{"formula": "MoN2", "sg": "P63/mmc", "case": "at 7.5 GPa", "xc": "PET-OMat-S (machine-learned potential)", "average volume per atom [Å^3/atom]": 9}
{"formula": "Au4In2Sn3BiSb2", "sg": "I-42m", "xc": "LDA", "calculated electronic band gap [eV]": 0.0}
{"formula": "Sc2GaAlN4", "sg": "C2/m", "xc": "AM05", "calculated minimum direct band gap [eV]": 1.540}
{"formula": "Cr3N", "sg": "P-6m2", "xc": "HISS", "remark": "doubtful", "lowest zone-center optical phonon frequency (negative if imaginary) [1/cm]": 86.11}
{"formula": "AlRuPdIn", "sg": "F-43m", "xc": "HSE", "calculated electronic band gap [eV]": 0.0}
{"formula": "gamma-Si3N4", "sg": "Fd-3m", "case": "+2.4% uniaxial strain along [001]", "xc": "GGA-PBEsol", "calculated electronic band gap [eV]": 3.1, "experiment": "unstrained Si3N4 (γ, spinel, Fd-3m): band gap 5.05 eV (direct)"}
{"formula": "HfCoZn", "sg": "Cmcm", "case": "-0.75% uniaxial strain along [100]", "xc": "HSE12s+SOC", "average volume per atom [Å^3/atom]": 15}
{"formula": "Ti5TaN6", "sg": "P-3m1", "xc": "HSE", "DOS within ~0.4 eV of EF [states/eV per atom]": 0.342}
{"formula": "ZnIn2S2Se2", "sg": "P1", "case": "at 6 GPa", "xc": "PET-OMat-S+D3(BJ) (machine-learned potential)", "remark": "without LO-TO splitting", "highest-frequency Γ mode without LO–TO splitting [1/cm]": 342}
{"formula": "chalcopyrite MgSiAs2", "sg": "I-42d", "case": "-3% biaxial strain in the (001) plane", "xc": "SevenNet-l3i5+D3(BJ) (machine-learned potential)", "lowest zone-center optical phonon frequency (negative if imaginary) [1/cm]": 54.58}
{"formula": "Cd5S2Te3", "sg": "Imm2", "xc": "r²SCAN", "remark": "without LO-TO splitting", "highest-frequency Γ mode without LO–TO splitting [1/cm]": 262}
{"formula": "3R-NbS2", "sg": "R3m", "case": "-0.5% biaxial strain in the (0001) plane", "xc": "OFR2", "calculated electronic band gap [eV]": 0.0, "experiment": "unstrained NbS2 (phase not stated): band gap 0 eV (a metal, no gap)"}
{"formula": "RbScSe2", "sg": "R-3m", "xc": "SevenNet-l3i5 (machine-learned potential)", "remark": "without LO-TO splitting", "highest-frequency Γ mode without LO–TO splitting [1/cm]": 251}
{"formula": "TiPdPtIn", "sg": "F-43m", "xc": "r2SCAN+D3(BJ)-ATM+SOC", "calculated electronic band gap [eV]": 0.0}
{"formula": "Zr2Ti2PbP", "sg": "I4mm", "xc": "vdW-DF-C09", "calculated electronic band gap [eV]": 0.0}
{"formula": "CrSbF6", "sg": "R-3", "case": "+3% shear strain between [1-100] and [0001]", "xc": "PET-OMat-S (machine-learned potential)", "remark": "without LO-TO splitting", "highest-frequency Γ mode without LO–TO splitting [1/cm]": 541}
{"formula": "TiSn3Te3S5", "sg": "Pm", "xc": "rVV10", "DOS within ~0.4 eV of EF [states/eV per atom]": 0.318, "VRH shear modulus G [GPa]": 13.74, "isotropic Young's modulus in the Voigt–Reuss–Hill (VRH) scheme [GPa]": 35.36, "maximum zone-centre phonon frequency ω_max of the modelled cell [1/cm]": 322.9, "ν_VRH": 0.287}
{"formula": "cinnabar (HgS)", "sg": "P3221", "case": "+3% biaxial strain in the (0001) plane, other dimensions held", "xc": "DD-r2SCANH", "calculated electronic band gap [eV]": 2.7, "experiment": "unstrained HgS (P3221): band gap 2.0 eV"}
{"formula": "GeSi5C6", "sg": "P31m", "xc": "GW (G0W0 from r2SCAN)", "calculated minimum direct band gap [eV]": 3.216}
{"formula": "CrC2", "sg": "P6/mmm", "xc": "LDA", "remark": "not the ground state; doubtful", "formation energy per atom [eV/atom]": 0.9}
{"formula": "BaPbF4", "sg": "P4/mmm", "xc": "HSE", "remark": "doubtful: it includes the strain energy of another functional's geometry", "formation energy per atom [eV/atom]": -3.2}
{"formula": "GaAsO4", "sg": "F-43m", "xc": "PET-OMAD-S (machine-learned potential)", "average volume per atom [Å^3/atom]": 22, "experiment": "GaAsO4 (P3121): volume 13.61 Å³/atom (173 K, diffraction)"}
{"formula": "alpha-GeTe", "sg": "R3m", "xc": "r²SCAN", "average volume per atom [Å^3/atom]": 28, "experiment": "GeTe (Fm-3m): volume 27.16 Å³/atom (diffraction)"}
{"formula": "Zr2TaSiC4", "sg": "P3m1", "xc": "r²SCAN", "formation energy per atom [eV/atom]": -0.2}
{"formula": "CdSiO3", "sg": "Ibam", "xc": "GGA-PBEsol", "average volume per atom [Å^3/atom]": 13, "experiment": "CdSiO3 (P21/c): volume 12.62 Å³/atom (293 K, diffraction)"}
{"formula": "Nb3Cu2", "sg": "I4/mmm", "xc": "SevenNet-l3i5 (machine-learned potential)", "VRH shear modulus G [GPa]": 40.52, "isotropic Young's modulus in the Voigt–Reuss–Hill (VRH) scheme [GPa]": 112.8, "c11 [GPa]": 205.4, "c12 [GPa]": 160.6, "c13 [GPa]": 142.9, "c33 [GPa]": 257.2}
{"formula": "In2SbP", "sg": "P-4m2", "xc": "r2SCANh", "calculated electronic band gap [eV]": 0.5}
{"formula": "Ti3MoAl4", "sg": "C2/m", "xc": "PET-OMAD-S (machine-learned potential)", "average volume per atom [Å^3/atom]": 15}
{"formula": "SrCaZnGa", "sg": "F-43m", "xc": "SevenNet-0 (machine-learned potential)", "formation energy per atom [eV/atom]": -0.3}
{"formula": "In3NP2", "sg": "C222", "xc": "HSE", "average volume per atom [Å^3/atom]": 22}
{"formula": "Sr2PtH4", "sg": "I4/mmm", "case": "-1% biaxial strain in the (001) plane", "xc": "optB88-vdW", "remark": "without LO-TO splitting", "highest-frequency Γ mode without LO–TO splitting [1/cm]": 1978}
{"formula": "Zr3ScCd4", "sg": "I4mm", "xc": "rVV10", "average volume per atom [Å^3/atom]": 23}